DFT results

* tetragonal SnPb4Te5 (I4/mmm): GFN1-xTB (tight binding) volume 29.2 Å³/atom
* wurtzite cadmium monoxide: PBE volume 17.1 Å³/atom; vs expt.: CdO (Fm-3m): volume 12.94 Å³/atom (diffraction)